Computed values

[PBE] Ga6Mn2Zr3 (space group Pmmn, orthorhombic): unit-cell parameter a = 5.427 angstrom, lattice constant b = 8.771 angstrom, unit-cell edge length c = 7.745 angstrom
[PBEsol] Hg4Se3Te3Zn2 (space group Pm, monoclinic): unit-cell parameter a = 7.550 angstrom, lattice constant b = 4.357 angstrom, unit-cell edge length c = 10.72 angstrom, crystallographic density D_x = 7.313 g/cm³, avg. NN distance r_NN = 2.605 angstrom, conventional unit-cell parameter β = 90.35 °
[PBEsol] Cu5FeSe6 (space group P3m1, trigonal), (0001) biaxial strain, ε = +3%: unit-cell parameter a = 3.953 angstrom, unit-cell edge length c = 17.23 angstrom, crystallographic density D_x = 6.036 g/cm³, avg. NN distance r_NN = 2.376 angstrom, minimum distance from Se to its nearest neighbors = 2.342 angstrom, longest Se bond length in the first coordination shell = 2.432 angstrom
[PBE] wolframite-type scandium tantalate, under an applied pressure of 5 GPa: unit-cell parameter a = 4.809 angstrom, lattice constant b = 5.687 angstrom, unit-cell edge length c = 5.111 angstrom, crystallographic density D_x = 6.890 g/cm³, avg. NN distance r_NN = 1.958 angstrom, average Sc-site bond length (8 nearest neighbors) = 2.384 angstrom
[PBE] R8 Si (space group R-3), +0.5% uniaxial strain along [0001]: unit-cell parameter a = 9.451 angstrom, unit-cell edge length c = 5.692 angstrom, crystallographic density D_x = 2.542 g/cm³, avg. NN distance r_NN = 2.369 angstrom, minimum distance from Si to its nearest neighbors = 2.364 angstrom, longest Si bond length in the first coordination shell = 2.427 angstrom; vs measured: unstrained Si (phase not stated): density 2.33 g/cm³ (p+ diffused layer)
[PBE] MgZn5S6 (space group Cm), at 2 GPa: unit-cell parameter a = 14.23 angstrom, lattice constant b = 3.839 angstrom, unit-cell edge length c = 9.158 angstrom, crystallographic density D_x = 3.745 g/cm³, avg. NN distance r_NN = 2.341 angstrom, minimum distance from Mg to its nearest neighbors = 2.399 angstrom
[PBEsol] K2TeBr3I3 (space group R3m): unit-cell parameter a = 7.919 angstrom, unit-cell edge length c = 19.12 angstrom, crystallographic density D_x = 3.963 g/cm³, avg. NN distance r_NN = 2.998 angstrom
[PBE] ordered Ge0.4Si0.6 (space group R3m, rhombohedral): unit-cell parameter a = 3.939 angstrom, unit-cell edge length c = 48.24 angstrom, crystallographic density D_x = 3.528 g/cm³, avg. NN distance r_NN = 2.404 angstrom
[PBEsol] ordered In0.5Ga0.5Se0.5Te0.5 (space group Ima2, orthorhombic): unit-cell parameter a = 6.452 angstrom, lattice constant b = 8.136 angstrom, unit-cell edge length c = 8.110 angstrom, crystallographic density D_x = 6.101 g/cm³, avg. NN distance r_NN = 2.691 angstrom, minimum distance from Ga to its nearest neighbors = 2.443 angstrom
[PBE] Co5Ge2Pd3Si2 (space group Pmm2, orthorhombic), under an applied pressure of 4.5 GPa: unit-cell parameter a = 3.955 angstrom, lattice constant b = 5.210 angstrom, unit-cell edge length c = 7.187 angstrom, crystallographic density D_x = 9.143 g/cm³, avg. NN distance r_NN = 2.359 angstrom, minimum distance from Co to its nearest neighbors = 2.201 angstrom
[LDA] spinel AlO4V2 (space group Fd-3m, cubic): unit-cell parameter a = 8.043 angstrom, crystallographic density D_x = 4.925 g/cm³, avg. NN distance r_NN = 1.815 angstrom, minimum distance from V to its nearest neighbors = 2.014 angstrom, longest V bond length in the first coordination shell = 2.014 angstrom; vs measured: a = 8.192 Å (diffraction)
[PBE] Fe5Sn4Ti18 (space group Pm, monoclinic): unit-cell parameter a = 7.491 angstrom, lattice constant b = 3.107 angstrom, unit-cell edge length c = 19.79 angstrom, conventional unit-cell parameter β = 100.8 °
[LDA] manganese selenide (space group I-4m2, tetragonal), (110) biaxial strain, ε = -2%: unit-cell parameter a = 3.996 angstrom, unit-cell edge length c = 5.330 angstrom, crystallographic density D_x = 5.231 g/cm³, avg. NN distance r_NN = 2.402 angstrom, minimum distance from Se to its nearest neighbors = 2.402 angstrom, longest Se bond length in the first coordination shell = 2.402 angstrom; vs measured: unstrained MnSe (α, NaCl type, Fm-3m): density 5.456 g/cm³ (X-ray lattice constant)
[PBE+D3(BJ)] ordered ScTe0.5Se0.5 (space group P3m1, trigonal), uniaxial [1-100] strain of -0.75%: unit-cell parameter a = 3.824 angstrom, unit-cell edge length c = 22.43 angstrom, crystallographic density D_x = 5.177 g/cm³, avg. NN distance r_NN = 2.764 angstrom, minimum distance from Te to its nearest neighbors = 2.795 angstrom, longest Te bond length in the first coordination shell = 2.911 angstrom
[PBE] Ba2O9SrTi3 (space group Pmm2, orthorhombic), uniaxial [010] strain of +2%: unit-cell parameter a = 3.950 angstrom, lattice constant b = 12.13 angstrom, unit-cell edge length c = 4.085 angstrom, crystallographic density D_x = 5.514 g/cm³, avg. NN distance r_NN = 2.083 angstrom, minimum distance from Ba to its nearest neighbors = 2.787 angstrom
[LDA] Cd2SSe (space group P4/mmm), at 4 GPa: unit-cell parameter a = 3.809 angstrom, unit-cell edge length c = 5.396 angstrom, crystallographic density D_x = 7.125 g/cm³, avg. NN distance r_NN = 2.693 angstrom, minimum distance from Cd to its nearest neighbors = 2.693 angstrom, longest Cd bond length in the first coordination shell = 2.698 angstrom
[PBE] C15 CaPd2 (space group Fd-3m), at 6 GPa: unit-cell parameter a = 7.598 angstrom, crystallographic density D_x = 7.661 g/cm³, avg. NN distance r_NN = 2.841 angstrom, minimum distance from Ca to its nearest neighbors = 3.150 angstrom, longest Ca bond length in the first coordination shell = 3.290 angstrom, volume change = -5.440 %; vs measured: CaPd2 (Fd-3m) at ambient pressure: a = 7.652 Å (powder X-ray diffraction)
[PBE] orthorhombic zinc silicon nitride: unit-cell parameter a = 5.283 angstrom, lattice constant b = 6.310 angstrom, unit-cell edge length c = 5.072 angstrom, crystallographic density D_x = 4.772 g/cm³, avg. NN distance r_NN = 1.828 angstrom; vs measured: a = 5.246, b = 6.28, c = 5.022 Å (powder XRD, on the paper's own axes)
[PBE] As3BiNi4 (space group Pmm2, orthorhombic), uniaxial [100] strain of -0.5%: unit-cell parameter a = 3.739 angstrom, lattice constant b = 5.139 angstrom, unit-cell edge length c = 6.632 angstrom, crystallographic density D_x = 8.713 g/cm³, avg. NN distance r_NN = 2.459 angstrom, minimum distance from As to its nearest neighbors = 2.400 angstrom
[PBE] AuCoSi2 (space group Pmn21, orthorhombic): unit-cell parameter a = 3.511 angstrom, lattice constant b = 5.483 angstrom, unit-cell edge length c = 5.945 angstrom, crystallographic density D_x = 9.056 g/cm³, avg. NN distance r_NN = 2.355 angstrom, minimum distance from Si to its nearest neighbors = 2.323 angstrom
[PBE] AsGePZn (space group R3m, rhombohedral): unit-cell parameter a = 3.991 angstrom, unit-cell edge length c = 19.36 angstrom, crystallographic density D_x = 4.550 g/cm³, avg. NN distance r_NN = 2.408 angstrom, minimum distance from As to its nearest neighbors = 2.399 angstrom, longest As bond length in the first coordination shell = 2.414 angstrom
[PBE] ordered Ta0.5Nb0.5N (space group P-6m2, hexagonal): unit-cell parameter a = 2.977 angstrom, unit-cell edge length c = 5.597 angstrom, crystallographic density D_x = 11.67 g/cm³, avg. NN distance r_NN = 2.214 angstrom
[PBE] ordered ScTa0.5Nb0.5N2 (space group P3m1, trigonal), (11-20) biaxial strain, ε = +2.4%: unit-cell parameter a = 3.134 angstrom, unit-cell edge length c = 21.75 angstrom, crystallographic density D_x = 7.679 g/cm³, avg. NN distance r_NN = 2.219 angstrom, minimum distance from Sc to its nearest neighbors = 2.209 angstrom, longest Sc bond length in the first coordination shell = 2.323 angstrom
[LDA] MgZn4S5 (space group R3m), at 8 GPa: unit-cell parameter a = 3.681 angstrom, unit-cell edge length c = 45.34 angstrom, crystallographic density D_x = 4.176 g/cm³, avg. NN distance r_NN = 2.246 angstrom, minimum distance from Mg to its nearest neighbors = 2.308 angstrom, longest Mg bond length in the first coordination shell = 2.347 angstrom